DFT results

According to DFT (LDA), Sr2PbHf3O9 [P4/mmm] (remark: doubtful: it includes the strain energy of another functional's geometry) has a formation energy per atom of -3.4 eV/atom.
According to DFT-HSE06, manganese(II) selenide [I-4m2] (ε_biax = -2% in the (110) plane) has a maximum spin magnetic moment on a single atom of 4.317 μB.
According to DFT-PBEsol, NaCl-type cerium antimonide (remark: doubtful) has a density of states within about 0.2 eV of the Fermi energy of 3.253 states/eV per atom and a degree of spin polarisation around E_F of 85.76 %.
According to DFT-PBEsol, In2AlAs3 [Cc] (ε_biax = -1% in the (010) plane) has a maximum first-shell bond length around arsenic of 2.634 Å and a strain perpendicular to the (010) plane of 0.720 %.
At the DFT-PBEsol level, CdTi4P4S [I4/mmm] (at 8 GPa) shows a unit-cell edge length a of 8.350 Å, a unit-cell parameter c of 4.885 Å, a crystallographic density D_x of 4.483 g/cc, a mean NN distance of 2.371 Å, a shortest S–X distance (X in the first shell) of 2.443 Å and a maximum first-shell bond length around sulfur of 2.529 Å.
At the DFT-PBE level, cadmium pyroantimonate [Fd-3m] (ε_biax = -2% in the (001) plane) shows an avg. in-plane stress (+ = tension) of -5.965 GPa.
According to bond-order (force field), Cd3SeTe2 [C222] (ε_biax = -3% in the (100) plane) (remark: doubtful: it relaxed to a cell whose proportions differ from the given one's by over 8%) has a ΔE vs. the undeformed cell of 14.86 meV/atom and an avg. in-plane stress (+ = tension) of -2.740 GPa.
At the SevenNet-0 (machine-learned potential) level, SnWO5 [Pmn21] shows an atomic volume of 15 Å^3/atom.
At the DFT-PBEsol level, ordered Mg0.75Hg0.25S0.25Te0.75 [Pmm2] (uniaxial strain ∥ [100]: +1%) shows an atomic volume of 31 Å^3/atom.
At the HSE06@PBE level, WMoS3Se [P3m1] (-1% biaxial strain in the (0001) plane) shows a computed minimum vertical band gap of 1.972 eV.
According to DFT-HSE06, an atomically thin sheet of antimony sulfide has a computed minimum vertical band gap of 1.967 eV.
At the DFT (LDA) level, alpha-SnSe [Pnma] (remark: doubtful: it includes the strain energy of another functional's geometry) shows a formation energy per atom of -0.4 eV/atom. In the lab, it shows a formation enthalpy of -21.7 kcal/mol (298 K, hot-zone calorimetry).
According to PET-OMat-S (machine-learned potential), Cd2PCl [P3m1] has an atomic volume of 29 Å^3/atom.
At the SevenNet-l3i5+D3(BJ) (machine-learned potential) level, In2Ga3SbAs4 [R3m] shows a single-crystal elastic constant C44 of 19.26 GPa, a Hill-averaged Poisson ratio of 0.327, an empirical Vickers hardness estimate of 3.303 GPa, a polycrystalline longitudinal sound velocity of 3.960 km s⁻¹, a polycrystalline transverse sound velocity of 2.009 km s⁻¹ and an elastic Debye temperature θ_D of 225.3 K.
According to PBE+U, KFeSn3O8 [Cm] has a net magnetic moment μ of 0.0 Bohr magnetons per atom.
At the WC level, VCo2Ge [Fm-3m] (8 GPa) shows a net magnetic moment μ of 0.7 Bohr magnetons per atom.
At the DFT-PBEsol level, 4H-germanium (ε_biax = +2% in the (0001) plane) shows a unit-cell edge length a of 4.096 Å, a unit-cell parameter c of 13.07 Å, a crystallographic density D_x of 5.083 g/cc, a mean NN distance of 2.474 Å, a shortest Ge–X distance (X in the first shell) of 2.460 Å and a maximum first-shell bond length around germanium of 2.494 Å. In experiments on unstrained Ge (4-layer polytype, P63/mmc), a = 3.99, c = 13.107 Å (powder X-ray diffraction refinement). In experiments on unstrained Ge (diamond, Fd-3m), the density is 5.32 g/cm³ (298 K).
According to DFT (LDA), CdCu5O6 [Cm] has a computed bandgap of 0.0 eV.
According to SevenNet-0 (machine-learned potential), ordered K0.5Na0.5SbO3 [R3] has a lowest q = 0 optical phonon frequency ν_opt (minus sign if imaginary) of 113.1 cm^-1.
According to DFT-r2SCAN, an atomically thin sheet of HfSnSeS3 (+1.6% in-plane uniaxial strain perpendicular to the shortest lattice vector) has an electron affinity (EA) of 6.3 eV.
At the rigid-ion Morse (force field) level, Ba3Ti2SnO9 [Cmmm] (uniaxial strain ∥ [100]: -2.4%) shows a ΔE vs. the undeformed cell of 6.069 meV/atom and a uniaxial stress σ (positive in tension) of -6.239 GPa.
At the DFT-r2SCAN level, Sr2NbTiO6 [P4/mmm] (16 GPa) shows a density of states within about 0.2 eV of the Fermi energy of 0.175 states/eV per atom.
According to DFT-r2SCAN, rock-salt TiN [Fm-3m] (+0.5% uniaxial strain along [111]) has a computed bandgap of 0.0 eV. In the lab, unstrained TiN (rock-salt (B1), Fm-3m) shows a band gap of 0 eV (a metal, no gap).
According to PET-MAD-S 1.6 (machine-learned potential), rocksalt lithium chloride (uniaxial strain ∥ [111]: -1%) has an atomic volume of 17 Å^3/atom. In the lab, unstrained LiCl (Fm-3m) shows a volume of 17.00 Å³/atom (diffraction).
At the DFT-PBEsol level, ordered WGe0.5Si1.5 [Amm2] (ε_biax = -0.8% in the (001) plane) shows a unit-cell edge length a of 4.531 Å, a length of lattice vector b of 4.534 Å, a unit-cell parameter c of 7.937 Å, a crystallographic density D_x of 10.68 g/cc, a mean NN distance of 2.604 Å and a shortest W–X distance (X in the first shell) of 2.594 Å.
At the DFT-PBEsol level, ordered Mg0.5Cd0.5Se [I-42d] shows a bulk elastic modulus of 49 GPa.
At the DFT-PBE level, ordered Hf0.75Ti0.25N [C2/m] (ε_biax = -0.75% in the (010) plane) shows an atomic volume of 11 Å^3/atom.
At the DFT-PBEsol level, La3Ti2N3O4 [I-4m2] shows a formation energy per atom of -2.6 eV/atom.
At the MACE-MPA-0 (machine-learned potential) level, B2 TaMo shows an atomic volume of 17 Å^3/atom.
According to DFT (LDA), w-aluminum nitride (biaxially strained by +1.6% in the (10-10) plane, cell otherwise fixed) has a computed bandgap of 3.9 eV. When unstrained AlN (hexagonal, P63mc) is measured, the band gap is 6.0 eV.
At the revTPSS level, omega-zirconium shows an atomic volume of 23 Å^3/atom. Experiment gives Zr (Im-3m) a volume of 23.72 Å³/atom (diffraction).
According to PBE+U, Gd7Fe4InGe12 [P4/m] has a formation energy per atom of -0.6 eV/atom.